When rhombohedral Al2CTe in R3m is calculated with PBEsol, the volume is 19.0 Å³/atom.
When cubic magnesium copper gold fluoride (Mg2CuAuF6) in Fm-3m is calculated with PET-MAD-S 1.6 (machine-learned potential), the volume is 11.8 Å³/atom.
In the lab, C (P63/mmc) shows a volume of 8.82 Å³/atom (diffraction). We ran vdW-DF2 on 2H graphite (C) and found that its volume is 9.3 Å³/atom.
When monoclinic Hf3SnSe2S6 in C2/m is calculated with r2SCAN+D3(BJ), the volume is 23.5 Å³/atom.
When hexagonal Hf3As2S3 in P-62m is calculated with PET-OMat-S (machine-learned potential), the volume is 20.7 Å³/atom.
Measurements on Ga (Cmce) find a volume of 19.59 Å³/atom (diffraction). We ran PBEsol on Ga in Cmce and found that its volume is 19.4 Å³/atom.
When trigonal hafnium tin oxide (HfSn3O8) in P3m1 is calculated with PBE, the volume is 29.7 Å³/atom.
We ran SCAN on Ca2SeO in P4/mmm and found that its volume is 20.6 Å³/atom.
When trigonal In2AlAs2Sb in P3m1 is calculated with PET-OMAD-S (machine-learned potential), the volume is 28.4 Å³/atom.
When orthorhombic titanium niobium oxide (TiNbO4) in Cmmm is calculated with PBEsol, the volume is 11.0 Å³/atom.
We ran MACE-MPA-0 (machine-learned potential) on tetragonal ordered YSc0.5In0.5N2 in I-4m2 and found that its volume is 13.5 Å³/atom.
When Si (Fd-3m) is measured, the volume is 20.02 Å³/atom (300 K, diffraction). We ran PBEsol on diamond cubic Si and found that its volume is 20.0 Å³/atom.
We ran PET-MAD-S 1.6 (machine-learned potential) on HfTa2Si6 in C222 and found that its volume is 14.8 Å³/atom.
We ran PBE+U on tetragonal yttrium indium vanadium oxide (YInV2O8) in I-4 and found that its volume is 11.9 Å³/atom.
When monoclinic ordered In0.125Ga0.375Al0.5P0.75As0.25 in Pm is calculated with PET-OMat-S+D3(BJ) (machine-learned potential), the volume is 21.5 Å³/atom.
We ran PBE on orthorhombic ordered Zr1.5Ti0.5N in Amm2 and found that its volume is 15.3 Å³/atom.